Simulation summary

## indium aluminum oxide InAl3O6 [R3], Al-site Sn (site 1 of 3), site fraction 1/12
PBE+D3(BJ) results
energy of substitution: 6.23 eV

## Hg2SSe [P3m1], (11-20) surface plane, 4.2 Å slab
PBEsol results
specific surface energy: 0.15 J/m²

## magnesium mercury zinc telluride MgHgZnTe3 [P3m1]
PBE results
remark: doubtful: it includes the strain energy of another functional's geometry
ΔE_f: -0.46 eV per atom

## rock-salt ScN
r²SCAN results
K_0: 212 GPa
experiment: bulk modulus = 221 GPa (powder, synchrotron XRD in a diamond anvil cell to 53.9 GPa)

## LuF3 [P-3m1]
PBEsol results
calculated smallest valence-to-conduction band gap at the same k-point: 6.658 eV

## glaserite-type K3NaSe2O8 [P-3m1], Te substituting for Se, 1 in 6
r2SCAN+D3(BJ)-ATM results
energy of substitution: 0.29 eV

## indium gallium arsenide In4GaAs5 [Imm2]
PBEsol results
ΔE_f: -0.21 eV per atom

## 2H-MoTe2 [P63/mmc]
PET-OMat-S (machine-learned potential) results
remark: doubtful: it includes the strain energy of another functional's geometry
ΔE_f: -0.27 eV per atom
experiment: MoTe2 (P21/m): formation enthalpy = -84 kJ/mol (powder, 298.15 K, quoted from O'Hare and Hope)

## magnesium zinc oxide MgZnO2 [R-3m], (10-10) surface plane, 5.3 Å slab
PBE+D3(BJ) results
ionization potential (IP): 4.81 eV

## Ni2GeSi [Pmc2_1], (010) surface plane, 5.7 Å slab
PBEsol results
E_vac − E_F: 4.24 eV

## In5AlN6 [P3m1], neutral Al-on-In antisite (site 2 of 5), 36-atom cell
r²SCAN results
mean outward NN displacement Δr around the defect: -0.218 angstrom
largest displacement of a host atom: 0.237 angstrom

## body-centered cubic K, (111) surface plane, 21.4 Å slab
RPBE results
remark: doubtful: it includes the strain energy of another functional's geometry
specific surface energy: 0.11 J/m²
experiment: K (Im-3m): mean surface energy = 0.12 J/m²

## cadmium arsenide CdAs [Pbca], (010) surface plane, 3.9 Å slab
HSE06@PBE results
calculated E_gap: 1.42 eV

## byströmite (MgSb2O6), neutral O vacancy (site 1 of 2), relative to the pure elements, supercell of 36 atoms
MACE-MPA-0+D3(BJ) (machine-learned potential) results
E_f: 4.10 eV

## SnSiO4 [P-421m], (100) surface, 8.9 Å film
HSE03 results
calculated smallest valence-to-conduction band gap at the same k-point: 3.443 eV

## wurtzite AlAs [P63mc], (11-20) surface, 8.0 Å film
HSE06@PBE results
ionization potential (IP): 5.91 eV
experiment: AlAs (F-43m): ionisation energy = 6 eV

## yttrium niobium oxide YNbO4 [P2_1], (001) surface plane, 10.6 Å slab
PBEsol results
⟨d_NN⟩: 2.007 angstrom
vertical distance between the film's topmost and bottommost nuclei: 9.546 angstrom
separation of the closest pair of atoms: 1.917 angstrom

## Pb5S3SeTe [R3m], (11-20) surface, 6.4 Å film
PW91 results
calculated E_gap: 0.62 eV

## SnGeBi4Te8 [C2/m], two-dimensional crystal, 2 layers thick
rev-vdW-DF2 results
EA: 4.51 eV

## silver indium chromium oxide AgInCr2O8 [I-4], neutral H in an interstitial position, 24 atoms per supercell
PBE results
remark: doubtful
largest displacement of a host atom: 0.211 angstrom

## yttrium scandium oxide YScO3 [P2_1/m], (010) surface plane, 3.7 Å slab
PBEsol results
specific surface energy: 1.05 J/m²

## hafnium zirconium carbide HfZrC2 [P4/mmm], (110) surface plane, 6.9 Å slab
LDA results
specific surface energy: 2.07 J/m²

## NaCl-type SrTe
PBE0@PBE results
calculated E_gap: 3.09 eV
experiment: smallest direct gap = 3.6 eV (optical spectroscopy)

## titanium niobium silicide Ti3NbSi8 [Amm2]
PBE results
remark: doubtful: it includes the strain energy of another functional's geometry
ΔE_f: -0.52 eV per atom